How well do first-principles methods describe Tl3CuNb2Se12 (P21/c)?

Volume. Calculations give 26.42 Å³/atom with r2SCAN+rVV10, 25.75 Å³/atom with DFT (PBEsol), 25.73 Å³/atom with vdW-DF-cx, 26.33 Å³/atom with HSEsol, 30.81 Å³/atom with vdW-DF2, 27.89 Å³/atom with r2SCAN-L, 27.33 Å³/atom with r2SCAN+D4, 29.64 Å³/atom with LAK, 27.29 Å³/atom with SCAN, 28.79 Å³/atom with PBE0, 26.98 Å³/atom with MS2, 27.73 Å³/atom with DFT (r2SCAN), 26.82 Å³/atom with revTPSS and 24.46 Å³/atom with DFT (LDA). In the lab it is 26.09 Å³/atom (175 K, diffraction).